Al6Si5 [R-3c], -2.4% biaxial strain in the (0001) plane, other dimensions held by DFT-HSE06 (remark: without LO-TO splitting) → ω_max(Γ) 473 cm-1
L10 CoPt [P4/mmm] by DFT-PBEsol → mean atomic volume 12.9 Å³ per atom; vs expt.: volume 13.34 Å³/atom (diffraction)
HgMgTe2 [P-4m2], ε_biax = +1% in the (001) plane by vdW-DF3-opt1 → calculated smallest valence-to-conduction band gap at the same k-point 0.541 eV
ZnCuY2As2O2 [P-4m2] by DFT-PBEsol → softest optical mode frequency at q = 0 (negative if unstable) 63.36 cm-1
Sc4CB [P2/m] by HISS → mean atomic volume 19.3 Å³ per atom
AlB2-type TiB2 [P6/mmm], -1.5% uniaxial strain along [11-20] by DFT-PBEsol → mean density of states in a window of roughly ±0.2 eV centred on EF 0.130 states/eV per atom, strain energy 3.929 meV per atom, stress along the uniaxial loading direction (positive for tension) -10.10 GPa
Al2Te4Se [I4/m] by DFT-r2SCAN → E_f -0.36 eV atom⁻¹
AlCuPt2 [P4/mmm] by EAM (force field) (remark: doubtful: it relaxed to a cell whose proportions differ from the given one's by over 8%) → mean atomic volume 14.0 Å³ per atom